Compound	Space group	System	Method	Result	experiment
Mg2Zn3SSe4	R3m	-	PBEsol	formation energy per atom -0.89 eV atom⁻¹	-
CsCl-type KH	Pm-3m	-	PBEsol	mean atomic volume 18.5 Å³ per atom	KH (Fm-3m): volume = 23.15 Å³/atom (diffraction)
CaH4O2Br2	C2/m	-	SevenNet-0 (machine-learned potential)	mean atomic volume 19.5 Å³ per atom	-
BaSrTe2	P4/mmm	-1% uniaxial strain along [001]	r2SCAN	energy relative to the unstrained structure 1.060 meV/atom; uniaxial normal stress (compression negative) -0.797 GPa	-